Calculated properties

Zr2IrPtSi2 [Pmn2_1, No. 31], (010) facet, thickness t = 13.1 Å by HSEsol => density of states within about 0.2 eV of the Fermi energy 0.426 states/eV per atom
HfZrAg2 [P4mm, No. 99], (110) facet, thickness t = 7.3 Å by r2SCAN+SOC => density of states within about 0.2 eV of the Fermi energy 0.838 states/eV per atom
Sb4SeTe5 [Imm2, No. 44], (100) facet, thickness t = 4.3 Å by SCAN+rVV10 (remark: doubtful) => density of states within about 0.2 eV of the Fermi energy 0.356 states/eV per atom
ScTiP [P4/nmm, No. 129], (001) facet, thickness t = 14.1 Å by HSEsol => density of states within about 0.2 eV of the Fermi energy 0.572 states/eV per atom
Hf2WTiC4 [R3m, No. 160], (11-20) facet, thickness t = 4.7 Å by GGA-PBEsol => density of states within about 0.2 eV of the Fermi energy 0.494 states/eV per atom
Sc4Ru3Si, (110) film, about 9 Å thick (on the ordered crystal's own axes) by HSE03 => density of states within about 0.2 eV of the Fermi energy 0.608 states/eV per atom
B1 chromium mononitride by PBEsol+SOC (remark: not the ground state) => density of states within about 0.2 eV of the Fermi energy 1.225 states/eV per atom, maximum site-projected spin moment 1.849 μ_B, magnitude of the largest atomic orbital magnetic moment 0.035 μ_B [observed: ordered moment = 2.4 μB (for Cr, in the orthorhombic phase below the Néel point, by neutron diffraction)]
TiVAs [P4/nmm, No. 129], (100) facet, thickness t = 7.1 Å by GGA-PBEsol => density of states within about 0.2 eV of the Fermi energy 0.886 states/eV per atom
ScCoGe, (10-10)-cut slab, roughly 11 angstroms thick, using the ordered phase's crystallographic axes, outermost scandium atoms replaced by yttrium by r2SCAN meta-GGA => density of states within about 0.2 eV of the Fermi energy 0.773 states/eV per atom
TaAsTe [Immm, No. 71] by GGA-PBEsol => density of states within about 0.2 eV of the Fermi energy 0.517 states/eV per atom
La2YO3 [P-3m1, No. 164] by r2SCAN meta-GGA => density of states within about 0.2 eV of the Fermi energy 0.454 states/eV per atom
La3NiIn3Ge2 [P-62m, No. 189], (10-10) facet, thickness t = 19.4 Å by GGA-PBEsol => density of states within about 0.2 eV of the Fermi energy 0.552 states/eV per atom
RuPtO4 [P2_1/c, No. 14], (010) facet, thickness t = 6.7 Å by DFT-LDA => density of states within about 0.2 eV of the Fermi energy 0.804 states/eV per atom
Mn2Rh3Sb [P-3m1, No. 164], (10-10) facet, thickness t = 3.8 Å by GGA-PBEsol => density of states within about 0.2 eV of the Fermi energy 0.710 states/eV per atom, spin polarization around the Fermi energy 39.97 %, maximum site-projected spin moment 3.904 μ_B
ZrCrGe [P-62m, No. 189], (10-10) facet, thickness t = 17.5 Å by HSE06 hybrid DFT => density of states within about 0.2 eV of the Fermi energy 0.345 states/eV per atom, spin polarization around the Fermi energy -22.94 %, maximum site-projected spin moment 3.490 μ_B
Ti4Mo [I4/m], (100) surface, 3.6 Å film by MS1 => density of states within about 0.2 eV of the Fermi energy 1.958 states/eV per atom
Ti5In2Sn [I4/mmm, No. 139], (100) facet, thickness t = 10.3 Å by DFT-LDA => density of states within about 0.2 eV of the Fermi energy 1.203 states/eV per atom
AgInSn [R3m, No. 160] by r2SCAN meta-GGA => density of states within about 0.2 eV of the Fermi energy 0.407 states/eV per atom, average Fermi velocity 10.19 10⁵ m/s
PdNi4Cu4 [I4/mmm, No. 139], (001) facet, thickness t = 5.3 Å by r2SCAN meta-GGA => density of states within about 0.2 eV of the Fermi energy 0.880 states/eV per atom, spin polarization around the Fermi energy -62.79 %, maximum site-projected spin moment 0.790 μ_B
WCr, (001)-cut slab, thickness t ≈ 12 Å by DFT-LDA => density of states within about 0.2 eV of the Fermi energy 1.038 states/eV per atom
Mg2Pd2Ga3, (001)-cut slab, approximately 12 Å thick, indexed in the unit cell of the ordered structure by DFT-LDA => density of states within about 0.2 eV of the Fermi energy 0.363 states/eV per atom
Ni2AuSn2Sb2 [R-3m, No. 166], (10-11) facet, thickness t = 3.7 Å by GGA-PBEsol => density of states within about 0.2 eV of the Fermi energy 0.550 states/eV per atom
Y5RhAu4 [P4/mmm, No. 123], (101) facet, thickness t = 10.3 Å by r2SCAN meta-GGA (remark: doubtful) => density of states within about 0.2 eV of the Fermi energy 0.706 states/eV per atom
Y3CTe [Cmcm], (110) surface, 14.6 Å film by HSE06 hybrid DFT => density of states within about 0.2 eV of the Fermi energy 0.512 states/eV per atom
Zr5Ti4Ir4 [I4/m, No. 87], (101) facet, thickness t = 4.0 Å by r2SCAN meta-GGA => density of states within about 0.2 eV of the Fermi energy 1.119 states/eV per atom
SnSeTe [Pnma, No. 62], (110) facet, thickness t = 7.8 Å by HSE06 hybrid DFT => density of states within about 0.2 eV of the Fermi energy 0.321 states/eV per atom
Pt3S4Te2 [C2/m, No. 12] by GGA-PBEsol => density of states within about 0.2 eV of the Fermi energy 0.251 states/eV per atom, G_Hill 31.47 GPa, isotropic Young's modulus in the Voigt–Reuss–Hill (VRH) scheme 78.34 GPa, Poisson's ratio (Voigt–Reuss–Hill average) 0.245, longitudinal wave velocity of the polycrystalline aggregate 3.263 km/s, shear sound speed (polycrystalline) 1.897 km/s
VIr2 [I4_1/amd, No. 141], (101) facet, thickness t = 7.4 Å by r2SCAN meta-GGA => density of states within about 0.2 eV of the Fermi energy 0.811 states/eV per atom, spin polarization around the Fermi energy 8.48 %, maximum site-projected spin moment 0.755 μ_B
CoNi2InSb [P-6m2, No. 187], (11-20) facet, thickness t = 6.2 Å by HSE06 hybrid DFT => density of states within about 0.2 eV of the Fermi energy 0.535 states/eV per atom
La3Pd2Si2N3 [I4/mmm], (100) surface, 3.9 Å film by HSE06 hybrid DFT => density of states within about 0.2 eV of the Fermi energy 0.335 states/eV per atom
BaPd5Ga2 [Immm] by GGA-PBEsol => density of states within about 0.2 eV of the Fermi energy 0.310 states/eV per atom, G_Hill 42.83 GPa, isotropic Young's modulus in the Voigt–Reuss–Hill (VRH) scheme 113.6 GPa, Poisson's ratio (Voigt–Reuss–Hill average) 0.327, longitudinal wave velocity of the polycrystalline aggregate 4.220 km/s, shear sound speed (polycrystalline) 2.141 km/s
Ag2ZnF5 [Cmcm, No. 63], (001) facet, thickness t = 5.3 Å by HSE06 hybrid DFT => density of states within about 0.2 eV of the Fermi energy 0.410 states/eV per atom